W$_{2}$NiO$_{7}$ (P2$_{1}$) / r2SCAN+U+rVV10 / E$_{form}$: -1.94 eV atom⁻¹
V2O5 (Imm2) / r2SCAN meta-GGA / E$_{form}$: -2.48 eV atom⁻¹; vs expt.: V2O5 (Pmmn): formation enthalpy = -1551 kJ/mol, or -2.296 eV/atom (powder, 298 K, standard enthalpy quoted from the CRC Handbook)
NbSe (P$\bar{1}$), spin polarisation off / r2SCAN+rVV10 / E$_{form}$: -0.87 eV atom⁻¹
BaZrB$_{2}$O$_{6}$ (R$\bar{3}$) / r2SCAN+rVV10 / E$_{form}$: -3.22 eV atom⁻¹